DFT results

compound, symmetry, case, functional, result, experimental value
ordered Cd₀.₄Zn₀.₆S₀.₄Te₀.₆, "R3m, No. 160", P = 1.5 GPa, r2SCAN+SOC, volume per atom 26.5 Å³ per atom, -
CuPtRh₂, "I4̄m2, No. 119", -, DFT (PBEsol), θD from elastic constants 390.8 K, -
vanadium ditelluride, "P3̄m1, No. 164", shear strain of +1.2% between the [11̄00] and [0001] directions, rVV10, average nearest-neighbor distance ⟨dNN⟩ 2.741 Å; minimum distance from Te to its nearest neighbors 2.741 Å; longest Te bond length in the first coordination shell 2.744 Å, -
molybdenum trioxide, "P6₃, No. 173", (101̄0)-plane biaxial strain: +2.4%, r2SCAN+SOC, volume per atom 12.7 Å³ per atom, unstrained MoO3 (Pnma): volume = 12.69 Å³/atom (diffraction)